First-principles data

crystal, space group, case, functional, remark, result, observed
Ga2AsCl, Pmn21, "(100) surface, 7.9 Å film", revPBE+D3(BJ), -, ionization energy 5.16 eV, -
antifluorite Mg₂Ge, Fm3̄m, "(111) surface plane, 3.7 Å film", PBEsol+D3(BJ), -, electron affinity 2.42 eV, -
NbSi2, -, "(0001) film, about 13 Å thick, with Mo for the outermost Nb", DFT (PBE), -, mean distance to the nearest neighbour 2.554 Å; height between the outermost atoms 11.11 Å; distance from a replaced site to the nearest atom of the rest of the film 2.454 Å, -
BaAgBi, P6₃/mmc, "neutral H interstitial, 24-atom cell", DFT (PBE), doubtful, net spin moment of the cell 0.090 μB; largest spin moment on one atom 0.018 μB, -
KMo₃S₃, P6₃/m, "(0001) surface plane, 6.6 Å film", DFT (PBE), doubtful: it includes the strain energy of another functional's geometry, surface energy 1.02 J/m2, -
LuNi₄P₂, P4₂/mnm, "(001) surface plane, 3.5 Å film", DFT (PBEsol), -, calculated band gap 0.00 eV, "bulk LuNi4P2 (P42/mnm): band gap = 0 eV (a metal, no gap)"
LaYAl2O6, P4/mmm, -, DFT-LDA, doubtful: it includes the strain energy of another functional's geometry, energy of mixing from LaAlO3 and YAlO3 in the Pm-3m structure 4.077 meV/atom, -
TaW2N3, P-6m2, "neutral W vacancy, 24-atom cell, from the pure elements", DFT (PBE), -, defect formation energy -2.10 eV, -
Sn₃GeTe₄, R3m, -, DFT (PBEsol), -, volume 30.3 Å³/atom, -
MgAl₂, Cmcm, "(100) surface plane, 6.2 Å film", DFT (PBE), -, surface energy 0.89 J/m2, -
InGaTe₅, I4̄, "(100) surface plane, 11.9 Å film", RPBE, doubtful: it includes the strain energy of another functional's geometry, surface energy 0.02 J/m2, -
Nb₂CoCuSn₂, P3m1, "(112̄0) surface plane, 8.7 Å film", DFT (PBEsol), -, work function 4.50 eV, -